First-principles data

1. In2AlP3 (I-4m2): PBE transverse speed of sound in a polycrystal 3.001 km/s, elastic Debye temperature 343.0 K
2. Ti7Nb2 (P-6m2), -1.6% uniaxial strain parallel to [0001]: PBE mean transverse strain 0.386 %
3. Sr2NbSnO6 (I4/m): r²SCAN volume 13.7 Å³ per atom
4. Mg2PI (R3m): r2SCAN+D3(BJ) calculated band gap 1.62 eV
5. Li2TaSbO6 (R-3): LDA mean electron effective mass 0.64 electron masses
6. Cd2SSe (R-3m): SevenNet-l3i5 (machine-learned potential) volume 22.3 Å³ per atom
7. Pt (Fm-3m): PET-OMAD-S (machine-learned potential) volume 15.0 Å³ per atom [measured: volume = 15.09 Å³/atom (diffraction)]
8. In2CrO5 (Cmcm): PBE+U lattice constant a 3.930 Å, lattice constant b 10.74 Å, lattice constant c 10.26 Å
9. AlBN2 (Cm), (100) biaxial strain, ε = +1.6%: LDA energy relative to the unstrained cell 7.915 meV/atom, mean in-plane stress, positive in tension 9.066 GPa
10. LaAlO3 (R3m), in the InAlO3 lattice: r²SCAN calculated band gap 2.05 eV [measured: unstrained LaAlO3 (amorphous): band gap = 5.6 eV]
11. WVSeTe3 (P3m1): rev-vdW-DF2 formation energy -0.28 eV per atom
12. ordered NiSe0.5S0.5 (P-6m2): r²SCAN (remark: without LO-TO splitting) highest zone-center phonon frequency 243 cm⁻¹
13. TaNb5As2P4 (Imm2), -1% uniaxial strain parallel to [001]: PBEsol density of states within about 0.4 eV of the Fermi level 0.258 states/eV per atom, energy relative to the unstrained cell 1.165 meV/atom, uniaxial stress, positive in tension -2.042 GPa
14. naquite (FeSi): GW (G₀W₀@PBE) calculated band gap 0.28 eV [measured: band gap = 0.06 eV (electrical transport)]
15. Co2Pt3Ni (C2/m), (001) biaxial strain, ε = -1.5%: PBEsol net magnetic moment 0.87 μB per atom
16. Mg6SeTe5 (P3m1), under +1.8% shear between [1-100] and [0001]: PBE mean distance to the nearest neighbour 2.753 Å, shortest distance from Mg to its first shell of neighbours 2.588 Å, longest distance from Mg to its first shell of neighbours 2.824 Å
17. Ba2SrZr3O9 (P4/mmm): MACE-MPA-0 (machine-learned potential) lowest optical phonon at the zone centre (negative if imaginary) -57.38 cm⁻¹
18. SiSb (Fm-3m): PET-OMat-S (machine-learned potential) shear modulus (Hill average) 26.02 GPa, Young's modulus (Hill average) 69.33 GPa, Poisson's ratio (Hill average) 0.332, longitudinal speed of sound in a polycrystal 4.317 km/s, transverse speed of sound in a polycrystal 2.164 km/s, elastic Debye temperature 256.4 K
19. Hg2Zn5S6Te (R3m), (0001) biaxial strain, ε = +2%: PBEsol strain normal to the (0001) plane -1.468 %
20. InAlO3 (P63/mmc), +0.5% uniaxial strain parallel to [0001]: PBEsol0 calculated band gap 4.63 eV
21. ordered Ge0.125Si0.875C (P3m1): SevenNet-0 (machine-learned potential) volume 10.7 Å³ per atom
22. Sr2HfSnO6 (I4/m): SevenNet-l3i5 (machine-learned potential) (remark: without LO-TO splitting) highest zone-center phonon frequency 775 cm⁻¹
23. ordered CdSe0.5Te0.5 (P3m1): PBE+D3+U lowest optical phonon at the zone centre (negative if imaginary) 29.21 cm⁻¹
24. CsNaPb2I6 (P4/mmm): PBEsol mean electron effective mass 0.16 electron masses